r²SCAN+SOC predicts that a neutral Pd vacancy in ZrPtPdIn (space group F-43m) (32-atom cell, from the pure elements) (remark: doubtful: it includes the strain energy of another functional's geometry) has a ΔEf of 0.8 eV.
LDA predicts that a sheet of Sb4S2SeTe3 (space group Cm) (2 layers) (remark: doubtful) has an IP of 6.0 eV.
r2SCAN gives monoclinic HfTi3Ge2Si6 (space group C2) an a-axis length of 4.906 angstrom, a unit cell dimension b of 8.437 angstrom and a c-axis lattice parameter of 8.674 angstrom.
HSE06 gives a (001)-oriented monoclinic Pt2Pd8Sn surface (space group C2/m) (11.9 Å thin film) a density of electronic states g(E) within roughly 0.2 eV on either side of the Fermi level of 0.824 states/eV per atom.
r2SCAN predicts that a S dopant on a N site in rhombohedral MnCN2 (space group R-3m) (1 of 16 replaced) has a substitutional energy of 3.0 eV.
WC predicts that a (101)-oriented tetragonal Pd5Cu4 surface (space group I4/mmm) (10.1 Å thin film) has a work function φ of 4.8 eV.
r2SCAN gives hexagonal NiAg2Al3 (space group P-6m2) an a-axis length of 2.876 angstrom and a c-axis lattice parameter of 12.55 angstrom.
r2SCAN predicts that a neutral Ni self-interstitial in rhombohedral Ni3Cu3S8 (space group R-3m) (28-atom supercell) has a largest atomic shift in the host crystal of 0.304 angstrom.
HSE06 predicts that AgCuIn2Se4 (space group I-42m) has a calculated minimum direct band gap of 0.608 eV and an orientationally averaged effective hole mass (harmonic average) of 0.200 mₑ. In experiments on AgCuIn2Se4 (alloy, I-42d), the band gap is 1.09 eV (film, 300 K, optical transmission).
MACE-MPA-0 (machine-learned potential) gives NaLiMnBr2Cl2 (space group Pm) a shear modulus (VRH average) of 9.43 GPa, an isotropic Young's modulus in the Voigt–Reuss–Hill (VRH) scheme of 24.21 GPa, a frequency of the highest optical mode at Γ in the computed cell of 304.6 1/cm, an enthalpy of mixing ΔH_mix from the Pmm2 end members Li2MnBr2Cl2 and Na2MnBr2Cl2 of -0.671 meV per atom, a Poisson's ratio from the Hill-averaged bulk and shear moduli of 0.283 and a longitudinal wave velocity of the polycrystalline aggregate of 3.237 km s⁻¹.
BEEF-vdW gives InGa5Te4S2 (space group Cm) an effective mass of electrons of 0.40 mₑ.
AM05 predicts that a Hg dopant on a Cd site in tetragonal CdZnSi2P4 (space group I-4) (1 of 5 replaced) (remark: doubtful: it includes the strain energy of another functional's geometry) has a substitutional energy of 0.4 eV.